Computed values

DFT-r2SCAN gives orthorhombic LaIn [Cmcm, orthorhombic] a lattice constant a of 4.862 Å, a lattice constant b of 11.96 Å, a lattice constant c of 4.584 Å, a density of 6.321 g/cm³ and a mean distance to the nearest neighbour of 3.181 Å.
DFT-r2SCAN predicts that triclinic Ba4Sn2SeS7 [P1, triclinic] has a lattice constant a of 7.166 Å, a lattice constant b of 7.196 Å, a lattice constant c of 8.821 Å, a density of 4.199 g/cm³, a mean distance to the nearest neighbour of 2.623 Å and a mean distance from Sn to its 4 nearest neighbours of 2.408 Å.
DFT-HSE06 gives rhombohedral Au3NbSe3Te [R3m, rhombohedral] a lattice constant a of 8.807 Å, a lattice constant c of 10.36 Å, a density of 7.506 g/cm³, a mean distance to the nearest neighbour of 2.544 Å and a mean distance from Se to its 4 nearest neighbours of 2.574 Å.
DFT-r2SCAN gives Cd2Be2S3Se [Amm2] (at 5 GPa) a lattice constant a of 3.649 Å, a lattice constant b of 7.379 Å, a lattice constant c of 11.22 Å, a density of 4.594 g/cm³, a mean distance to the nearest neighbour of 2.220 Å and a shortest distance from S to its first shell of neighbours of 2.112 Å.
When SrBi2O4 (C2/m) is measured, a = 19.301, b = 4.356, c = 6.105 Å (X-ray powder diffraction, on the paper's own axes). When unstrained SrBi2O4 (C2/m) is measured, the density is 7.392 g/cm³ (from XRD lattice parameters). r2SCAN+D3(BJ) predicts that monoclinic SrBi2O4 [C2/m, monoclinic] (under biaxial strain of -1.5% in the (100) plane) has a lattice constant a of 19.44 Å, a lattice constant b of 4.264 Å, a lattice constant c of 5.940 Å, a density of 7.698 g/cm³, a mean distance to the nearest neighbour of 2.130 Å and a shortest distance from Bi to its first shell of neighbours of 2.011 Å.
DFT-HSE06 predicts that monoclinic BaSrLaTaO6 [Cm, monoclinic] has a lattice constant a of 10.34 Å, a lattice constant b of 6.038 Å, a lattice constant c of 6.074 Å, a density of 6.819 g/cm³, a mean distance to the nearest neighbour of 2.153 Å and a β of the conventional cell of 124.6 °.
Experimentally, BaMnGe (P4/nmm) at ambient pressure has a = 4.5, c = 7.92 Å (diffraction). DFT-PBEsol gives tetragonal BaMnGe [P4/nmm, tetragonal] (P = 3 GPa) a lattice constant a of 4.018 Å, a lattice constant c of 8.105 Å, a density of 6.723 g/cm³, a mean distance to the nearest neighbour of 2.679 Å, a shortest distance from Ba to its first shell of neighbours of 3.178 Å and a longest distance from Ba to its first shell of neighbours of 3.178 Å.
DFT-PBEsol gives monoclinic AgPbBr3 [Pm, monoclinic] a lattice constant a of 5.915 Å, a lattice constant b of 4.420 Å, a lattice constant c of 7.439 Å, a density of 5.154 g/cm³, a mean distance to the nearest neighbour of 2.769 Å and a mean distance from Br to its nearest neighbour of 2.746 Å.
When Ti3AlCN (hexagonal, P63/mmc) is measured, the density is 4.5 g/cm³ (polycrystal, experimental density). DFT-r2SCAN predicts that Ti3AlCN [P-3m1] has a lattice constant a of 3.035 Å, a lattice constant c of 18.48 Å, a density of 4.430 g/cm³ and a mean distance to the nearest neighbour of 2.210 Å.
DFT-r2SCAN predicts that rhombohedral GaBP2 [R3m, rhombohedral] (under biaxial strain of +1% in the (0001) plane) has a lattice constant a of 3.563 Å, a lattice constant c of 17.55 Å, a density of 3.678 g/cm³, a mean distance to the nearest neighbour of 2.082 Å, a shortest distance from B to its first shell of neighbours of 1.961 Å and a longest distance from B to its first shell of neighbours of 2.146 Å.
DFT-HSE06 gives orthorhombic TeSO4 [Ima2, orthorhombic] a lattice constant a of 6.569 Å, a lattice constant b of 12.39 Å, a density of 4.003 g/cm³, a mean distance to the nearest neighbour of 1.650 Å and a mean distance from S to its 3 nearest neighbours of 1.540 Å.
DFT-r2SCAN predicts that orthorhombic Al3PAsSb [C2221, orthorhombic] (P = 1.5 GPa) has a lattice constant a of 5.747 Å, a lattice constant b of 17.13 Å, a lattice constant c of 5.736 Å, a density of 3.631 g/cm³, a mean distance to the nearest neighbour of 2.429 Å and a shortest distance from As to its first shell of neighbours of 2.457 Å.
In experiments on SrTiP2O8 (C2/c), the density is 3.492 g/cm³ (single crystal, 298 K, X-ray density, single-crystal X-ray diffraction). DFT-r2SCAN predicts that monoclinic SrTiP2O8 [C2/m, monoclinic] has a lattice constant a of 8.116 Å, a lattice constant b of 5.209 Å, a lattice constant c of 7.361 Å, a density of 3.480 g/cm³, a mean distance to the nearest neighbour of 1.650 Å and a β of the conventional cell of 93.49 °.
DFT-r2SCAN gives tetragonal CaLa2Zn3 [P4/mmm, tetragonal] a lattice constant a of 3.736 Å, a lattice constant c of 11.14 Å, a density of 5.491 g/cm³ and a mean distance to the nearest neighbour of 3.224 Å.
DFT-PBEsol predicts that triclinic InSb2Te [P-1, triclinic] (under biaxial strain of -1% in the (010) plane) has a lattice constant a of 4.246 Å, a lattice constant b of 6.885 Å, a lattice constant c of 8.915 Å, a density of 6.971 g/cm³, a mean distance to the nearest neighbour of 2.927 Å and a shortest distance from Sb to its first shell of neighbours of 2.909 Å.
DFT-r2SCAN predicts that cubic Ti8CN [Fm-3m, cubic] has a lattice constant a of 8.380 Å, a density of 4.616 g/cm³ and a mean distance to the nearest neighbour of 2.256 Å.
Measurements on GaNbO4 (C2/m) find a = 12.66, b = 3.792, c = 6.615 Å (diffraction, on the paper's own axes). DFT-r2SCAN predicts that monoclinic GaNbO4 [C2/m, monoclinic] (under biaxial strain of +1.5% in the (001) plane) has a lattice constant a of 12.68 Å, a lattice constant b of 3.851 Å, a lattice constant c of 6.562 Å, a density of 4.943 g/cm³, a mean distance to the nearest neighbour of 1.892 Å and a shortest distance from O to its first shell of neighbours of 1.796 Å.
DFT-r2SCAN gives monoclinic Ag2B2TeS2Se [C2, monoclinic] (under biaxial strain of +2.4% in the (001) plane) a lattice constant a of 10.54 Å, a lattice constant b of 5.600 Å, a lattice constant c of 6.058 Å, a density of 5.551 g/cm³, a mean distance to the nearest neighbour of 2.173 Å and a shortest distance from S to its first shell of neighbours of 1.936 Å.
DFT-r2SCAN gives trigonal ordered Zn0.5Hg0.5Te [P3m1, trigonal] (under biaxial strain of -3% in the (11-20) plane) a lattice constant a of 4.404 Å, a lattice constant c of 14.35 Å, a density of 6.968 g/cm³, a mean distance to the nearest neighbour of 2.679 Å, a shortest distance from Hg to its first shell of neighbours of 2.766 Å and a longest distance from Hg to its first shell of neighbours of 2.796 Å.
Experimentally, ZrS2 (hexagonal, P-3m1) has a density of 3.87 g/cm³. r2SCAN+D3(BJ) predicts that rhombohedral ZrS2 [R-3m, rhombohedral] has a lattice constant a of 3.674 Å, a lattice constant c of 17.88 Å, a density of 3.702 g/cm³, a mean distance to the nearest neighbour of 2.563 Å, a shortest distance from S to its first shell of neighbours of 2.563 Å and a longest distance from S to its first shell of neighbours of 2.563 Å.
Measurements on unstrained PbTiO3 (P4mm) find a density of 7.94 g/cm³. DFT-r2SCAN gives monoclinic PbTiO3 [P21/m, monoclinic] (under biaxial strain of -3% in the (100) plane) a lattice constant a of 6.267 Å, a lattice constant b of 3.725 Å, a lattice constant c of 6.478 Å, a density of 6.832 g/cm³, a mean distance to the nearest neighbour of 1.909 Å and a shortest distance from O to its first shell of neighbours of 1.742 Å.
DFT-r2SCAN predicts that zinc-blende SiGe [F-43m] (+2.4% biaxial strain in the (111) plane) has a lattice constant a of 5.618 Å, a density of 3.775 g/cm³, a mean distance to the nearest neighbour of 2.405 Å, a shortest distance from Ge to its first shell of neighbours of 2.405 Å, a longest distance from Ge to its first shell of neighbours of 2.442 Å and a strain normal to the (111) plane of -0.789 %.
DFT-r2SCAN gives trigonal HfTiSn2C4 [P3m1, trigonal] (under biaxial strain of -1% in the (11-20) plane) a lattice constant a of 3.502 Å, a lattice constant c of 11.31 Å, a density of 7.011 g/cm³, a mean distance to the nearest neighbour of 2.111 Å, a shortest distance from Hf to its first shell of neighbours of 2.146 Å and a longest distance from Hf to its first shell of neighbours of 2.158 Å.
DFT-PBEsol gives monoclinic Ga2GeTe4 [C2/m, monoclinic] a lattice constant a of 13.80 Å, a lattice constant b of 4.288 Å, a lattice constant c of 6.902 Å, a density of 6.222 g/cm³, a mean distance to the nearest neighbour of 2.703 Å and a β of the conventional cell of 109.2 °.